First-principles data

* Fe₂GeO₅ (space group #58): HSE06 hybrid DFT largest atomic moment 3.99 μB, magnetisation 0.00 T, lead of parallel spins over the best other order -232 meV per magnetic atom
* Eu₂MoO₄ (space group #61): r2SCAN+U shear modulus 54 GPa, Young's modulus 143 GPa
* Ti₂WO₆ (space group #10): r2SCAN+U net magnetic moment 0.00 μB per atom
* Cr₂Cd₂C (space group #164): DFT (PBEsol) (remark: the magnetic order is undecided) net magnetic moment 0.00 μB per atom
* SrV₂O₄Se₂ (space group #1): r2SCAN+U net magnetic moment 0.00 μB per atom
* TaCo3CuAs4 (space group P4/nmm): r2SCAN+rVV10 volume 14.4 Å³ per atom
* Ti₃Co₂NiCuIn (space group #25), double counting: fixed, bands: r2scan, kelvin: 600: r2SCAN+DMFT at 600 K with a fixed double counting, paramagnetic paramagnet's gap by DMFT 0.0 eV, mass enhancement by DMFT 1.46, electronic heat capacity coefficient γ by DMFT, per formula unit 28.3 mJ/(mol K²), paramagnet's largest lasting local moment along one axis by DMFT 0.41 μB, largest instantaneous local moment along one axis by DMFT 1.61 μB
* Ti2VMoTe5 (space group C2/m): r2SCAN+rVV10 formation energy -0.59 eV per atom
* Sr₃LaScAs₄ (space group #62): r2SCAN meta-GGA theoretical least direct gap 1.10 eV
* TiV3O8 (space group P1): r2SCAN+U density 3.92 g/cm³, energy above competing phases 23 meV/atom
* GaSnO2 (space group P-3): r2SCAN+rVV10 largest atomic moment 0.13 μB, magnetisation 0.02 T, size of the spin polarisation at Fermi level 11 %
* (210)-oriented V₄MnFe₃ surface (space group #115): r2SCAN meta-GGA surface energy 2.53 J/m²
* BaTa2Se2S2 (space group Pmm2): r2SCAN+rVV10 volume 23.0 Å³ per atom
* Ca₃N₂ (space group #12): a fit to the RPA's screening (on r2SCAN's bands) inverse range of the screening 1.25 Å⁻¹
* Mn3Pd (space group P-4m2), (111) surface: r2SCAN meta-GGA surface energy 1.58 J/m²
* HfO2 (space group Pbcn): r2SCAN+U theoretical least direct gap 5.32 eV [lab value: HfO2 (monoclinic, P21/c): smallest direct gap 5.61 eV (powder, 300 K, diffuse reflectance)]
* Ti3Mn2 (space group I4/mmm): r2SCAN+rVV10 volume 14.1 Å³ per atom
* MnTiN (space group #129): r2SCAN meta-GGA net magnetic moment 0.00 μB per atom
* GeTcO₄ (space group #14): a test of r2SCAN's magnetic order (no splitting calculated) (remark: not an altermagnet) mean altermagnetic splitting in HSE06 0.000 eV
* AlGe₅ (space group #51): r2SCAN meta-GGA formation energy 0.02 eV per atom
* Y2ZnRuO6 (space group P21/m): r2SCAN meta-GGA (remark: the magnetic order is undecided) net magnetic moment 0.20 μB per atom
* ZrTiGe₂N₅ (space group #63): r2SCAN meta-GGA (remark: the magnetic order is undecided) net magnetic moment 0.08 μB per atom
* Ba2CuInS4 (space group P-4m2): r2SCAN meta-GGA formation energy -1.45 eV per atom
* Sc₂Ge₂Te₅ (space group #12): r2SCAN+rVV10 formation energy -0.78 eV per atom
* Ac₄Fe₄NiGe₇ (space group #8): r2SCAN meta-GGA bulk modulus 81 GPa
* Cu₉Nb₁₀F₆₀ (space group #87): r2SCAN+U (remark: the magnetic order is undecided) largest atomic moment 0.82 μB, magnetisation 0.01 T, lead of parallel spins over the best other order 0.0 meV per magnetic atom
* NaN3 (space group R-3m): G0W0@HSE06 least direct gap by G0W0 from HSE06 8.55 eV, excess of the least direct gap over the band gap by G0W0 from HSE06 0.23 eV
* FeO₃ (space group #12): HSE06 hybrid DFT mean altermagnetic splitting in HSE06 0.145 eV
* FePd₂Cu (space group #123), double counting: fixed, kelvin: 600: r2SCAN+DMFT at 600 K with a fixed double counting magnetic ions' share of the states at the poorer edge of the gap by DMFT, taken as 0 if there is no gap or a wide band sets it 0.00 %
* GeSi₂Se₆ (space group #162): r2SCAN+rVV10 theoretical band gap 0.35 eV
* CdZn3Si4As8 (space group P1): HSE06 hybrid DFT theoretical least direct gap 1.79 eV, density 4.76 g/cm³, energy above competing phases 12 meV/atom
* Ti₁₅MnC₁₃ (space group #160): DFT (PBEsol) shear modulus 138 GPa, Young's modulus 338 GPa